At the r2SCAN meta-GGA level, the ordered Mg0.4Cd0.6Te0.2S0.8 (10-1) surface in P21, No. 4 shows an ionisation energy of 6.36 eV.
According to r2SCAN meta-GGA, Pt3Ru4 in I4/mmm, No. 139 has a theoretical density of 16.45 g/cm3, an E_compound − E_competing phases of 1 meV/atom, a crystal binding energy relative to isolated atoms of 6.05 eV atom⁻¹ and a total DOS at the Fermi energy of 0.75 per eV per atom.
At the r2SCAN+rVV10 level, MgLiH3 in R3c, No. 161 (remark: the crystal is unstable) shows a reaction energy for H2 evolution of 0.78 eV per molecule.
According to r2SCAN meta-GGA, Pd13Fe3 in Amm2, No. 38 has an average volume per atom of 14.6 Å³/atom.
At the r2SCAN+rVV10 level, BeCd3Te4 in I-42m, No. 121 shows a shear modulus of 18 GPa and an elastic modulus of 48 GPa.
At the r2SCAN meta-GGA level, LiScF4 in Pbcn shows a theoretical density of 3.20 g/cm3, an E_compound − E_competing phases of -8 meV/atom and a crystal binding energy relative to isolated atoms of 5.42 eV atom⁻¹.
At the the RPA on the volume (on r2SCAN's orbitals) level, Ga2Ni9Mo in P4/mmm, No. 123 shows an equilibrium volume V0 within the random phase approximation (RPA) of 11.55 Å³/atom.
At the a test of r2SCAN's magnetic order (no splitting calculated) level, RuZnLaSrO6 in Pc, No. 7 (remark: not an altermagnet) shows a mean AM spin splitting at the HSE06 level of 0.000 eV.
According to r2SCAN meta-GGA, Ho5Ir2O12 in C2/m has a theoretical density of 9.43 g/cm3, an E_compound − E_competing phases of 13 meV/atom and a total DOS at the Fermi energy of 0.24 per eV per atom.
According to r2SCAN meta-GGA, In2NiY in Cmcm, No. 63 has an average volume per atom of 20.6 Å³/atom. As measured, it has a volume of 20.52 Å³/atom (diffraction).
According to r2SCAN meta-GGA, Ga2PbO4 in Ama2, No. 40 has a shear modulus of 34 GPa and an elastic modulus of 87 GPa.
According to r2SCAN+U+rVV10, PtCuLa4Ba2O10 in Cmmm, No. 65 has an E_form of -2.98 eV atom⁻¹.
According to r2SCAN meta-GGA, ZnCaF4 in Cmc21, No. 36 has a calculated band gap of 5.11 eV.
At the HSE06 hybrid DFT level, LuNiO3 in P21/c shows an average volume per atom of 10.3 Å³/atom. In experiments on it, the volume is 10.31 Å³/atom (diffraction).
At the r2SCAN meta-GGA level, the CaB2C2 (103) surface in I4/mcm, No. 140 shows a surface energy σ of 1.50 J m⁻².
At the DFT (PBEsol) level, Co5NbTi4 in P4/mmm, No. 123 shows a shear modulus of 69 GPa and an elastic modulus of 185 GPa.